Calculations on NbCrS4 [No. 187] (biaxially strained by +1.2% in the (0001) plane) with rVV10 (remark: doubtful) yield a lattice constant a of 3.280 Å, a lattice constant c of 12.08 Å, a density of 4.030 g/cm³, a mean distance to the nearest neighbour of 2.428 Å, a shortest distance from S to its first shell of neighbours of 2.372 Å and a longest distance from S to its first shell of neighbours of 2.483 Å.
Calculations on Ga2Th [No. 191] (biaxially strained by -1.5% in the (0001) plane) with PBEsol yield a lattice constant a of 4.157 Å, a lattice constant c of 4.257 Å, a density of 9.685 g/cm³, a mean distance to the nearest neighbour of 2.669 Å, a shortest distance from Ga to its first shell of neighbours of 2.400 Å and a longest distance from Ga to its first shell of neighbours of 2.400 Å. When unstrained Ga2Th (P6/mmm) is measured, a = 4.249, c = 4.253 Å (diffraction).
With PBE, we obtain for bcc In (b.c.c. input cell) a lattice constant a of 3.795 Å, a density of 6.978 g/cm³, a mean distance to the nearest neighbour of 3.286 Å and a shortest distance from In to another atom of 3.286 Å. In experiments on In (A6, I4/mmm), the density is 7.31 g/cm³ (298 K).
With PBEsol, we obtain for MnCdSSe [No. 8] (biaxially strained by -1.5% in the (001) plane) a lattice constant a of 14.90 Å, a lattice constant b of 4.060 Å, a lattice constant c of 7.209 Å, a density of 4.766 g/cm³, a mean distance to the nearest neighbour of 2.451 Å and a shortest distance from S to its first shell of neighbours of 2.367 Å.
Calculations on TiMoCo [Amm2] with PBE yield a lattice constant a of 8.007 Å, a lattice constant b of 5.007 Å and a lattice constant c of 8.719 Å.
With r²SCAN, we obtain for PdPtTi2Si4 [No. 6] (uniaxially strained by +2% along [010]) a lattice constant a of 4.688 Å, a lattice constant b of 3.843 Å, a lattice constant c of 6.570 Å, a density of 7.150 g/cm³, a mean distance to the nearest neighbour of 2.428 Å and a shortest distance from Ti to its first shell of neighbours of 2.419 Å.
Calculations on Hf2ZrBC2 [P3m1] (+1% uniaxial strain along [0001]) with PBE yield a lattice constant a of 3.308 Å, a lattice constant c of 8.398 Å, a density of 10.08 g/cm³, a mean distance to the nearest neighbour of 2.345 Å, a shortest distance from C to its first shell of neighbours of 2.314 Å and a longest distance from C to its first shell of neighbours of 2.344 Å.
With r²SCAN+D3(BJ), we obtain for HgBr2 [No. 137] (biaxially strained by -3% in the (001) plane) a lattice constant a of 4.064 Å, a lattice constant c of 11.85 Å, a density of 6.113 g/cm³, a mean distance to the nearest neighbour of 2.647 Å, a shortest distance from Hg to its first shell of neighbours of 2.647 Å and a longest distance from Hg to its first shell of neighbours of 2.647 Å. As measured, unstrained HgBr2 (Cmc21) has a density of 6.05 g/cm³ (298 K).
Calculations on ordered Cd0.75Zn0.25S [No. 215] with LDA yield a lattice constant a of 5.653 Å, a density of 4.879 g/cm³, a mean distance to the nearest neighbour of 2.383 Å, a shortest distance from S to its first shell of neighbours of 2.316 Å and a longest distance from S to its first shell of neighbours of 2.495 Å.
Calculations on BAs [No. 194] (uniaxially strained by +4.5% along [11-20]) with rev-vdW-DF2 yield a lattice constant a of 3.400 Å, a density of 3.735 g/cm³, a mean distance to the nearest neighbour of 1.960 Å, a shortest distance from As to its first shell of neighbours of 1.960 Å, a longest distance from As to its first shell of neighbours of 2.007 Å and a mean transverse strain of -0.736 %. Measurements on unstrained BAs (F-43m) find a density of 5.22 g/cm³.
With PBE, we obtain for LaVO3 [Pm-3m] (at 2 GPa) a lattice constant a of 3.902 Å, a density of 6.645 g/cm³, a mean distance to the nearest neighbour of 2.113 Å and a mean distance from the V site to its 6 nearest neighbours of 1.951 Å. Measurements on LaVO3 (Pm-3m) at ambient pressure find a = 3.91 Å (diffraction).
With rev-vdW-DF2, we obtain for ordered Sn2.5Ge0.5C2 [No. 160] a lattice constant a of 3.671 Å, a lattice constant c of 47.27 Å, a density of 6.450 g/cm³, a mean distance to the nearest neighbour of 2.245 Å, a shortest distance from Ge to its first shell of neighbours of 2.565 Å and a longest distance from Ge to its first shell of neighbours of 2.682 Å.
Calculations on cubic perovskite BaNbO3 [Pm-3m] with PBE yield a lattice constant a of 4.121 Å, a density of 6.602 g/cm³, a mean distance to the nearest neighbour of 2.231 Å, a shortest distance from O to its first shell of neighbours of 2.060 Å and a longest distance from O to its first shell of neighbours of 2.060 Å. In the lab, it shows a = 4.039 Å (diffraction).
With PBEsol, we obtain for Ni3Nb3GeSi2 [No. 189] (at 12 gigapascals) a lattice constant a of 6.074 Å, a lattice constant c of 3.631 Å, a density of 8.355 g/cm³, a mean distance to the nearest neighbour of 2.401 Å and a mean distance from the Nb site to its 15 nearest neighbours of 2.820 Å.
Calculations on Al6PAs5 [No. 6] (biaxially strained by -4.5% in the (001) plane) with r²SCAN yield a lattice constant a of 6.598 Å, a lattice constant b of 3.811 Å, a lattice constant c of 10.00 Å, a density of 3.748 g/cm³, a mean distance to the nearest neighbour of 2.370 Å and a shortest distance from Al to its first shell of neighbours of 2.330 Å.
Calculations on NbTa2TiN4 [No. 160] (at 4 gigapascals) with r²SCAN yield a lattice constant a of 3.064 Å, a lattice constant c of 30.31 Å, a density of 11.30 g/cm³, a mean distance to the nearest neighbour of 2.155 Å, a shortest distance from Ta to its first shell of neighbours of 2.161 Å and a longest distance from Ta to its first shell of neighbours of 2.182 Å.
Calculations on PbSb2O6 [No. 162] (at 1.5 gigapascals) with PBE yield a lattice constant a of 5.368 Å, a lattice constant c of 5.405 Å, a density of 6.729 g/cm³, a mean distance to the nearest neighbour of 2.082 Å, a shortest distance from O to its first shell of neighbours of 2.021 Å and a longest distance from O to its first shell of neighbours of 2.021 Å. Measurements on PbSb2O6 (PbSb2O6 type, P-31m) at ambient pressure find a = 5.3, c = 5.37 Å.
With PBE, we obtain for InCu7O4 [P2/m] a lattice constant a of 4.421 Å, a lattice constant b of 5.939 Å, a lattice constant c of 6.834 Å, a density of 5.855 g/cm³, a mean distance to the nearest neighbour of 1.919 Å and a β of the conventional cell of 99.70 °.
Calculations on GeBi3SbTe7 [No. 156] with r²SCAN+rVV10 yield a lattice constant a of 4.339 Å, a lattice constant c of 24.39 Å, a density of 7.158 g/cm³, a mean distance to the nearest neighbour of 3.049 Å, a shortest distance from Te to its first shell of neighbours of 2.997 Å and a longest distance from Te to its first shell of neighbours of 3.264 Å.
With LDA, we obtain for ZnCu [No. 166] a lattice constant a of 2.585 Å, a lattice constant c of 12.38 Å, a density of 8.963 g/cm³ and a mean distance to the nearest neighbour of 2.547 Å. Measurements on ZnCu (zhanghengite, Pm-3m) find a density of 8.32 g/cm³ (calculated from X-ray cell).
Calculations on NiMnMg6O8 [No. 123] with PBE+U yield a lattice constant a of 4.282 Å and a lattice constant c of 8.561 Å.
Calculations on AlGaCO [No. 156] (at 5 gigapascals) with PBEsol yield a lattice constant a of 3.262 Å, a lattice constant c of 5.027 Å, a density of 4.469 g/cm³, a mean distance to the nearest neighbour of 1.898 Å, a shortest distance from Al to its first shell of neighbours of 1.912 Å and a longest distance from Al to its first shell of neighbours of 1.937 Å.
With PBE+U, we obtain for TiNiCa3O6 [No. 167] a lattice constant a of 9.340 Å and a lattice constant c of 10.68 Å.
With PBEsol, we obtain for AuPd2 [No. 63] (at 8 gigapascals) a lattice constant a of 3.885 Å, a lattice constant b of 11.71 Å, a lattice constant c of 3.893 Å, a density of 15.37 g/cm³, a mean distance to the nearest neighbour of 2.741 Å and a shortest distance from Au to its first shell of neighbours of 2.738 Å.